Calculated properties

As measured, LaOBr (P4/nmm) has a volume of 21.31 Å³/atom (diffraction). We ran r²SCAN+rVV10 on LaOBr (P4/nmm) and found that its mean atomic volume is 21.2 A^3/atom.

When GaPH$_2$Br$_2$ (Imm2) is calculated with r2SCAN, the mean atomic volume is 22.9 A^3/atom.

When RbNaTiO3 (Cmcm) is calculated with r²SCAN+rVV10, the mean atomic volume is 14.6 A^3/atom.

When NaMnBeGe$_2$ (P4/nmm) is calculated with r2SCAN, the mean atomic volume is 17.1 A^3/atom.